AlBr3 (P21/c): theory against experiment

Density
- calculated, r2SCAN+rVV10: 3.45 g/cm³
- calculated, DFT (r2SCAN): 3.12 g/cm³
- calculated, r2SCAN+D4: 3.33 g/cm³
- expt.: 3.205 g/cm³ (monoclinic)
- expt.: 3.2 g/cm³ (monoclinic, 298 K)
- expt.: 3.21 g/cm³ (298 K)
- expt.: 3.29 g/cm³ (single crystal)

Volume
- calculated, r2SCAN0: 35.46 Å³/atom
- calculated, revPBE+D3: 31.85 Å³/atom
- calculated, vdW-DF2: 35.28 Å³/atom
- calculated, HSE06+D3: 31.56 Å³/atom
- calculated, r2SCAN+D4: 33.19 Å³/atom
- calculated, PET-OMat (a learned potential that was trained on PBE), at its own relaxed structure and not DFT's: 47.17 Å³/atom
- calculated, DFT (LDA): 29.2 Å³/atom
- calculated, PET-OMATPES (a learned potential that was trained on r2SCAN), at its own relaxed structure and not DFT's: 34.55 Å³/atom
- calculated, rVV10: 32.04 Å³/atom
- calculated, r2SCAN+D3: 32.73 Å³/atom
- calculated, vdW-DF3-opt2: 31.5 Å³/atom
- calculated, DFT (r2SCAN): 35.46 Å³/atom
- calculated, rev-vdW-DF2: 32.4 Å³/atom
- calculated, optB86b-vdW: 32.17 Å³/atom
- expt.: 34.16 Å³/atom (293 K, diffraction)
- expt.: 33.86 Å³/atom (diffraction)

Formation energy
- calculated, r2SCAN0: -1.334 eV/atom
- calculated, vdW-DF3-opt2: -1.076 eV/atom
- calculated, HSE06+D3: -1.18 eV/atom
- calculated, r2SCAN+D4: -1.232 eV/atom
- calculated, r2SCANh: -1.29 eV/atom
- calculated, rev-vdW-DF2: -1.088 eV/atom
- calculated, DFT (r2SCAN): -1.256 eV/atom
- calculated, DFT (LDA): -1.037 eV/atom
- calculated, optB88-vdW: -1.132 eV/atom
- calculated, vdW-DF2: -1.186 eV/atom
- calculated, OFR2: -1.11 eV/atom
- calculated, optB86b-vdW: -1.084 eV/atom
- calculated, PET-MAD (a learned potential that was trained on r2SCAN), at its own relaxed structure and not DFT's: -1.252 eV/atom
- calculated, PBE+D3: -1.053 eV/atom
- expt.: -527.2 kJ/mol, or -1.366 eV/atom (formation enthalpy, 298.15 K, evaluated thermochemical table)
- expt.: -511 kJ/mol, or -1.32 eV/atom (formation enthalpy, 298 K)
- expt.: -527 kJ/mol, or -1.37 eV/atom (formation enthalpy, 298 K)
- expt.: -511.28 kJ/mol, or -1.3248 eV/atom (formation enthalpy, single crystal, 298.15 K, calorimetry)